Calculated properties

| Crystal | Theory | Volume [Å³ per atom] | observed |
|---|---|---|---|
| indium(III) arsenide | r²SCAN+rVV10 | 28.1 | volume = 27.79 Å³/atom (diffraction) |